rock salt AgCl [Fm-3m, no. 225], +0.8% biaxial strain in the (111) plane by GFN1-xTB (tight binding) (remark: without LO-TO splitting) -> highest-frequency Γ mode without LO–TO splitting 128 cm-1 [lab value: unstrained AgCl (Fm-3m): highest zone-centre phonon = 119 cm⁻¹ (25 K, far-infrared reflection)]
Al3B5As8 [Cm], +1% biaxial strain in the (010) plane by LDA -> atomic volume 17.1 Å³ per atom